First-principles data

hybrid DFT (HSE06) gives tetragonal Rh3CuAl4 (P4/mmm, no. 123) a V/N of 13.1 Å^3/atom.

SevenNet-0 (machine-learned potential) predicts that tetragonal CrMoN2 (P4/mmm, no. 123) (under 3 GPa pressure) has a V/N of 9.7 Å^3/atom.

DFT (r2SCAN) gives trigonal Sc3As2Se (P-3m1, no. 164) a V/N of 20.6 Å^3/atom.

DFT (PBEsol) predicts that cubic NiLu2S4 (Fd-3m, no. 227) (remark: not the ground state) has a V/N of 20.8 Å^3/atom.

HSE06+D3 gives CS2 (Pnma) (at 0.5 GPa) a V/N of 26.9 Å^3/atom.

rSCAN gives cubic Al2Si2O7 (Fd-3m, no. 227) a V/N of 8.2 Å^3/atom.

DFT (PBEsol) predicts that trigonal Sn2GeSeTe2 (P3m1, no. 156) ((0001) in-plane biaxial strain of -1%) has a V/N of 27.6 Å^3/atom.

PET-OMat-S (machine-learned potential) predicts that monoclinic IrSi (P21/c, no. 14) ((001) in-plane biaxial strain of -1.2%) has a V/N of 14.0 Å^3/atom. Experimentally, unstrained IrSi (Pnma) has a volume of 13.99 Å³/atom (diffraction).

DFT (r2SCAN) gives monoclinic Ag2ZnSiS2Te2 (Cm, no. 8) a V/N of 24.8 Å^3/atom.

GFN1-xTB (tight binding) predicts that tetragonal TaPd8 (I4/mmm, no. 139) has a V/N of 15.1 Å^3/atom.

MACE-MPA-0 (machine-learned potential) predicts that orthorhombic Sc2TaNbO8 (Pnc2, no. 30) (under 8 GPa pressure) has a V/N of 11.4 Å^3/atom.

r²SCAN+D3(BJ) predicts that triclinic C6H12Bi2O8 (P-1, no. 2) has a V/N of 11.5 Å^3/atom.